First-principles data

| compound | case | measured | theory | result |
|---|---|---|---|---|
| tetragonal yttrium oxide fluoride | (100) facet, d_slab = 5.7 Å | - | GGA-PBEsol | surface energy per unit area 1.2 J/m² |
| gamma-CuTi-type AgTi | - | formation enthalpy -3.199 kJ/mol (powder, direct synthesis calorimetry) | GGA-PBEsol | formation enthalpy -0.1 eV/atom |